{"formula": "L21 Pd2TiIn", "xc": "BEEF-vdW", "formation energy [eV/atom]": -0.53}
{"formula": "Ba5 O15 Ta4", "sg": "P-3m1", "xc": "PBE", "formation energy [eV/atom]": -3.02}
{"formula": "Mn3 S12 Sb4 Sm2", "sg": "C2/m", "xc": "HSE06", "formation energy [eV/atom]": -1.01}
{"formula": "monoclinic lithium metaborate", "xc": "revPBE", "formation energy [eV/atom]": -2.28, "experimental value": "formation enthalpy -246.7 kcal/mol (298 K)"}
{"formula": "celestine (strontium sulphate)", "xc": "r²SCAN", "formation energy [eV/atom]": -2.42, "experimental value": "formation enthalpy -1450 kJ/mol (celestite, 298.15 K)"}
{"formula": "La3 S4", "sg": "I-43d", "xc": "r²SCAN0", "formation energy [eV/atom]": -2.57, "experimental value": "formation enthalpy -401 kcal/mol (298 K)"}
{"formula": "cubic caesium calcium chloride", "xc": "optB88-vdW", "formation energy [eV/atom]": -2.60}
{"formula": "Mg3Sb2", "sg": "P-3m1", "xc": "HSE06", "formation energy [eV/atom]": -0.48, "experimental value": "formation enthalpy -68.1 kcal/mol"}
{"formula": "cubic caesium tin chloride", "sg": "Pm-3m", "xc": "vdW-DF-cx", "formation energy [eV/atom]": -1.60}
{"formula": "Cd1 Cu3 O12 Ti4", "sg": "Im-3", "xc": "RPBE", "formation energy [eV/atom]": -1.88}
{"formula": "iseite (Mn2Mo3O8)", "xc": "r²SCAN", "formation energy [eV/atom]": -2.10}
{"formula": "cubic SrTiO3", "sg": "Pm-3m", "xc": "vdW-DF2", "formation energy [eV/atom]": -3.49, "experimental value": "formation enthalpy -1684 kJ/mol (cubic)"}
{"formula": "cerium hexaboride", "sg": "Pm-3m", "xc": "revTPSS", "formation energy [eV/atom]": -0.53, "experimental value": "formation enthalpy -351.6 kJ/mol (298 K)"}
{"formula": "titanium tin carbide MAX phase", "xc": "SCAN", "formation energy [eV/atom]": -0.83}
{"formula": "AlB2-type titanium diboride", "sg": "P6/mmm", "xc": "rev-vdW-DF2", "formation energy [eV/atom]": -1.09, "experimental value": "formation enthalpy -72 kcal/mol (298 K)"}
{"formula": "dipotassium sulfate", "sg": "Pnma", "xc": "rev-vdW-DF2", "formation energy [eV/atom]": -1.98, "experimental value": "formation enthalpy -1438 kJ/mol"}
{"formula": "YNiSb", "sg": "F-43m", "xc": "LAK", "formation energy [eV/atom]": -0.85}
{"formula": "DyVO4", "sg": "I41/amd", "xc": "optB88-vdW", "formation energy [eV/atom]": -3.31}
{"formula": "Ag1 La1 Sb2", "sg": "P4/nmm", "xc": "HSE06+D3", "formation energy [eV/atom]": -0.94}
{"formula": "MAX-phase V2GeC", "xc": "r²SCAN", "formation energy [eV/atom]": -0.54}
{"formula": "Cs3Nb2AsSe11", "sg": "Cc", "xc": "vdW-DF3-opt2", "formation energy [eV/atom]": -0.77}
{"formula": "Bi1 O12 Pb3 V3", "sg": "Cc", "xc": "LAK", "formation energy [eV/atom]": -2.19}
{"formula": "Bi12 Ge1 O20", "sg": "I23", "xc": "PBE0", "formation energy [eV/atom]": -1.21}
{"formula": "wurtzite silver monoiodide", "xc": "HSEsol", "formation energy [eV/atom]": -0.36, "experimental value": "formation enthalpy -14.91 kcal/mol (iodargyrite, 298 K)"}